## rutile FeF2 [P42/mnm]
r²SCANh results
theoretical band gap: 2.88 eV

## Sm2Ti2O5S2 [I4/mmm]
RPBE results
formation energy from the elements: -2.75 eV atom⁻¹

## hcp Er
r²SCANh results
remark: 4f moments left out
net spin moment: 0.70 μ_B/atom
measured: saturation moment per atom 9 μB

## LiMgVO₄ [Cmcm, No. 63]
r²SCAN0 results
remark: of the electrons alone, at long wavelengths
index of refraction: 1.78
refractive index anisotropy (Δn): 0.0279

## LaIr₂ [Fd3̄m, No. 227]
vdW-DF2 results
a-axis length: 7.979 angstrom
measured: a = 7.686 Å (C15 Cu2Mg type)

## Cr₂N [P3̄1m, No. 162]
MS2 results
spin magnetic moment of Cr: 1.63 μ_B

## CaTa₄O₁₁ [P6₃22, No. 182]
DFT (r2SCAN) results
remark: of the electrons alone, at long wavelengths
index of refraction: 2.18
refractive index anisotropy (Δn): 0.0569

## ZrIr [Pm3̄m, No. 221]
PBE+D3 results
atomic volume: 17.5 Å³ per atom
measured: volume 18.26 Å³/atom (diffraction)

## α-Na₂MoO₄
revPBE+D3 results
atomic volume: 13.5 Å³ per atom
measured: volume 13.50 Å³/atom (298 K, diffraction)

## α-BiB₃O₆ [C2, No. 5], r2SCAN-optimized structure
r²SCAN with independent particles and HSE06's gap, at long wavelengths results
index of refraction: 1.80
refractive index anisotropy (Δn): 0.116
measured: refractive index 1.757 (single crystal, at 1064 nm, least principal value, 298 K)

## marcasite CrSb₂
r²SCAN, corrected for spin-orbit coupling results
formation energy from the elements: -0.08 eV atom⁻¹

## Rb2CuVS4 [Fddd]
hybrid DFT (HSE06) results
theoretical lowest direct bandgap: 2.61 eV

## BiTeI [P3m1, No. 156]
r²SCAN0 results
remark: the highest of several in any direction
wavenumber of the LO mode at the zone centre: 159 1/cm

## AgCd₂GaS₄ [Pmn2₁, No. 31]
vdW-DF3-opt2 results
a-axis length: 8.149 angstrom
lattice parameter b: 6.923 angstrom
cell parameter along the c axis: 6.637 angstrom
measured: a = 8.139, b = 6.939, c = 6.601 Å (293 K, diffraction, on the paper's own axes)

## tetragonal CaWO₄
PBE+D3 results
compression modulus: 79 GPa
measured: bulk modulus 76.5 GPa (scheelite, single crystal, 298 K, adiabatic)

## NdN [Fm3̄m, No. 225]
DFT (r2SCAN) results
formation energy from the elements: -1.59 eV atom⁻¹
measured: formation enthalpy -327 kJ/mol, or -1.69 eV/atom (rock salt)

## pyrochlore Y₂Ti₂O₇ [Fd3̄m, No. 227]
r²SCAN+rVV10 results
formation energy from the elements: -3.71 eV atom⁻¹
measured: formation enthalpy -3870 kJ/mol (powder, 298.15 K, oxide melt solution calorimetry)

## Heusler Ni2VSn [Fm-3m]
optB88-vdW results
remark: in its own antiferromagnetic order
net spin moment: 0.00 μ_B/atom

## wolframite-type NiWO₄
DFT (LDA) results
formation energy from the elements: -1.95 eV atom⁻¹
measured: formation enthalpy -1128.8 kJ/mol (monoclinic, 298 K)

## gamma′-Ni3Al [Pm-3m]
vdW-DF2 results
elastic stiffness c33: 203 GPa
elastic stiffness c44: 98.0 GPa
elastic stiffness c66: 98.0 GPa
measured: C44 125.1 GPa (single crystal, 300 K)

## orthorhombic SiP [Cmc2₁, No. 36], r2SCAN+rVV10 optimized structure
HISS results
theoretical lowest direct bandgap: 2.29 eV
measured: band gap 1.71 eV

## zircon-type YCrO₄
B3LYP results
spin magnetic moment of Cr: 0.76 μ_B

## Pb₂V₂O₅(SeO₃)₂ [P1̄, No. 2]
r²SCAN, corrected for spin-orbit coupling results
formation energy from the elements: -1.65 eV atom⁻¹

## Heusler Ni2HfAl [Fm-3m]
HSE06+D3 results
atomic volume: 13.3 Å³ per atom

## Heusler Ru₂HfSn [Fm3̄m, No. 225]
DFT (r2SCAN) results
crystal cohesive energy: 6.25 eV atom⁻¹

## D022 VNi₃
DFT (LDA) results
net spin moment: 0.00 μ_B/atom

## chalcopyrite CuAlS₂ [I4̄2d, No. 122], r2SCAN-optimized structure
TASK results
theoretical lowest direct bandgap: 2.77 eV
measured: band gap 3.46 eV

## monoclinic CuO [C2/c, No. 15]
vdW-DF3-opt2 results
formation energy from the elements: -0.72 eV atom⁻¹
measured: formation enthalpy -157.3 kJ/mol (tenorite, 298 K)

## dolomite CaMg(CO₃)₂ [R3̄, No. 148]
DFT (PBE) results
ε∞: 2.75

## sillenite-type Bi₁₂GeO₂₀
PBE+D3 results
formation energy from the elements: -1.33 eV atom⁻¹

## PbVO3Cl [Pnma]
DFT (LDA) results
atomic volume: 14.8 Å³ per atom

## EuGa2Se4 [Fddd], on the r2SCAN+rVV10 structure
hybrid DFT (HSE06) results
theoretical lowest direct bandgap: 2.11 eV